Computed values

## tetragonal AuRbH₃ [#139]
r2SCAN meta-GGA results
mass per unit volume: 5.831 g/cm3
mean NN distance: 1.938 angstrom
a: 6.104 angstrom
c-axis lattice parameter: 8.726 angstrom
average distance from Rb to its 12 nearest neighbors: 3.107 angstrom

## SrLaNaSSe2 [Cmcm]
GGA-PBEsol results
mean atomic volume: 26 Å³/atom

## D019 Fe3Ga [P63/mmc], +0.8% uniaxial strain along [0001]
DFT-LDA results
mean atomic volume: 11 Å³/atom
observed: unstrained Fe3Ga (Pm-3m): volume 12.45 Å³/atom (diffraction)

## hexagonal Ag₂Y₂Te [#187], in the Y₂Cu₂Te lattice
r2SCAN meta-GGA results
remark: without LO-TO splitting
highest Γ-point phonon frequency: 333 cm^-1

## B2 CoAl [Pm-3m], +2% biaxial strain in the (111) plane
HSE03 results
theoretical E_gap: 0.0 eV
observed: unstrained CoAl (Pm-3m): band gap 0 eV (metallic, no gap)

## Ge5C [Imm2]
r2SCAN-L results
formation energy per atom: 0.3 eV per atom

## tetragonal Li₂GeMoN₄ [#82]
GGA-PBEsol results
mean atomic volume: 12 Å³/atom

## HfTaSi [Ima2]
MS2 results
mean atomic volume: 17 Å³/atom